- NdBrF$_2$ [P2$_1$/m], gap: G0W0: G0W0 from r²SCAN (remark: 4f levels left out) calculated smallest direct gap from G₀W₀, neglecting the electron–hole interaction 7.48 eV
- CaZnBi$_2$ [P4/nmm]: r²SCAN magnetic moment 0.00 μB/atom
- Co$_2$Te$_3$O$_8$ [C2/c]: r²SCAN+U (remark: without LO-TO splitting) highest phonon wavenumber at q = 0 (without LO–TO splitting) 748 cm⁻¹ [experimental value: highest zone-centre phonon 756 cm⁻¹ (powder, Raman in a diamond anvil cell)]
- iridium dioxide (IrO$_2$) [Pa$\bar{3}$]: a learned potential, harmonic, on a structure that the potential relaxed and DFT didn't lowest Γ-point optical phonon frequency from a machine-learned potential (negative if imaginary) 193 cm⁻¹, highest Γ-point phonon frequency without LO-TO splitting (machine-learning potential) 707 cm⁻¹, lowest cell-doubling zone-boundary phonon frequency (MLIP, imaginary modes shown as negative) 127 cm⁻¹, largest imaginary phonon frequency from a machine-learning potential (given as negative, 0 if none) 0 cm⁻¹, MLIP maximum phonon frequency 714 cm⁻¹, mean phonon frequency ⟨ω⟩ (MLIP) 444 cm⁻¹ [experimental value: IrO2 (rutile, P42/mnm): highest zone-centre phonon 752 cm⁻¹ (A1g, highest of Raman-active modes only, Raman scattering)]
- BaNi$_2$P$_3$ [Cmcm]: linear response in r²SCAN r2SCAN e-ph coupling parameter λ (incl. SOC correction, if any) 0.35
- defect chalcopyrite zinc gallium sulfide [I$\bar{4}$]: r²SCAN+rVV10 r2SCAN phonon thermal conductivity in the a direction at 300 K from Boltzmann transport theory 13.30 W m⁻¹ K⁻¹, κ$_{lat}$,b (300 K, BTE, r2SCAN) 13.30 W m⁻¹ K⁻¹, κ$_L$,c(300 K) from DFT (r2SCAN) + phonon BTE 17.59 W m⁻¹ K⁻¹, phonon mean-free-path at a normalised accumulated thermal conductivity of 0.5 at 300 K (Peierls–Boltzmann equation, r²SCAN) 160.1 nm, mean κ$_{lat}$ at 300 K with no phonon–isotope scattering (r2SCAN phonon BTE) 15.23 W m⁻¹ K⁻¹, four-phonon contribution to the total scattering rate of heat-carrying phonons at 300 K (BTE, r2SCAN) 7.0 %
- LaCuSi [P6$_3$/mmc], wavelength: 633, thickness: 10: GGA-PBEsol minimum plasma frequency over polarization directions 1.48 eV, intermediate-to-maximum principal plasma frequency ratio 1, optical reflectance for 633 nm light 43 %, localized surface plasmon resonance quality factor −ε$_1$/ε$_2$ at 633 nm 0.00, L* value 71, a* (redness/greenness) 2
- HfTi$_2$AlN [Cmcm]: r²SCAN bulk modulus B$_0$ 155 GPa
- Pt$_3$Pb$_2$Te$_2$ [Pmmn]: r²SCAN+rVV10 shear modulus G 20 GPa, Young's modulus (Y) 52 GPa
- GeSiO4 [P3121]: MPB, on r²SCAN with the gap of HSE06 short-wavelength limit of anomalous group-velocity dispersion in a waveguide 654 nm
- U$_2$Co$_2$In [P4/mbm]: r²SCAN mean atomic volume 18.7 Å^3/atom
- pyrite-type magnesium ditelluride [Pa$\bar{3}$]: r²SCAN with spin-orbit coupling E$_{inv}$ (r2SCAN, negative for inverted bands) 1.29 eV